DFT results

| Formula | Space group | System | experiment | Functional | Remark | Result |
|---|---|---|---|---|---|---|
| SrSbF5 | Pbcm | - | volume 15.55 Å³/atom (diffraction) | DFT (r2SCAN) | - | volume 15.5 Å³ per atom |
| Ti3Nb3Sn2(10-11) surface | R32, no. 155 | - | - | DFT (r2SCAN) | - | work function 3.65 eV |
| CaRuO4 | Pbcn, no. 60 | - | - | r2SCAN+DMFT at 600 K | - | magnetic ions' share of the states at the poorer edge of that gap 0.00 % |
| nickeline (NiAs) | P6_3/mmc, no. 194 | - | - | r2SCAN+rVV10 | - | net moment 0.00 μB per atom |
| CrO(PO4) | Pnma | - | - | r2SCAN+U+rVV10 | - | density 3.35 g/cm³; energy above competing phases 48 meV/atom |
| Nb4BeC2 | Cmcm, no. 63 | - | - | DFT (r2SCAN) | - | bulk modulus 228 GPa |
| thortveitite-type In2Ge2O7 | C2/m | - | - | G0W0 from r2SCAN, before the exciton | - | theoretical band gap by G0W0, before the exciton 4.53 eV |
| 19H-SiC(10-11) surface | - | - | SiC (phase not stated): mean surface energy 2.8 J/m² (ceramic) | DFT (r2SCAN) | may be polar | surface energy 3.65 J/m² |
| zircon (ZrSiO4) | - | - | highest zone-centre phonon 1008 cm⁻¹ (zircon, tetragonal, Raman spectroscopy) | r2SCAN, harmonic | - | lowest optical phonon at Γ (negative if imaginary) by r2SCAN 138 cm⁻¹; highest phonon at Γ without the LO shift by r2SCAN 1011 cm⁻¹; lowest phonon among the waves that double the cell (negative if imaginary) by r2SCAN 101 cm⁻¹; most imaginary phonon (negative, or 0 if there is none) by r2SCAN 0 cm⁻¹; top of the phonon spectrum by r2SCAN 1107 cm⁻¹; mean phonon frequency by r2SCAN 477 cm⁻¹ |
| Ba5Bi2O2 | P4/mmm, no. 123 | - | - | r2SCAN+rVV10 | - | density 6.19 g/cm³; energy above competing phases 42 meV/atom; cohesive energy 4.37 eV/atom |
| Ca2Fe7O11 | C2/m | - | - | r2SCAN+U | - | shear modulus 74 GPa; Young's modulus 192 GPa |
| CdBe4Te5 | I-4m2, no. 119 | - | - | hybrid DFT (HSE06) | - | theoretical band gap 2.48 eV |
| Pd7Au3 | C2/m | - | - | DFT (r2SCAN) | the magnetic order is undecided | net moment 0.11 μB per atom |
| Ni2MnTe3 | P6_3/mmc, no. 194 | - | - | DFT (r2SCAN) | - | shear modulus 29 GPa; Young's modulus 76 GPa |
| Sn2O3 | R-3, no. 148 | - | - | hybrid DFT (HSE06) | - | theoretical least direct gap 3.54 eV; density 5.03 g/cm³; energy above competing phases 47 meV/atom |
| Li2AgF5 | C2/c, no. 15 | - | - | DFT (r2SCAN) | - | density 3.84 g/cm³; energy above competing phases 52 meV/atom; cohesive energy 3.44 eV/atom |
| Zr4MnCu | P4/mcc | - | - | DFT (r2SCAN) | - | net moment 0.00 μB per atom |
| NbVO4 | P2_1/c, no. 14 | - | - | r2SCAN+U | - | density 5.31 g/cm³; energy above competing phases 19 meV/atom |
| half-Heusler YPdBi | F-43m, no. 216 | spin-unpolarized | - | DFT (r2SCAN) | - | energy of formation -1.05 eV per atom |
| Mn5Ge(-111) surface | P-1, no. 2 | - | - | DFT (r2SCAN) | - | work function 4.40 eV |
| orthorhombic Sr2Ge | Pnma, no. 62 | - | - | hybrid DFT (HSE06) | - | theoretical least direct gap 0.81 eV; theoretical band gap with spin-orbit coupling 0.81 eV |
| Mo6Fe7 μ phase(10-14) surface | - | - | - | DFT (r2SCAN) | - | work function 4.24 eV |
| CuAlSnSe4 | I-4 | - | - | r2SCAN+rVV10 | - | bulk modulus 42 GPa |
| Mn2Co3Si | Cmmm, no. 65 | - | - | PBEsol+DMFT at 600 K with a fixed double counting | - | magnetic ions' share of the states at the poorer edge of the gap by DMFT, taken as 0 if there is no gap or a wide band sets it 0.00 % |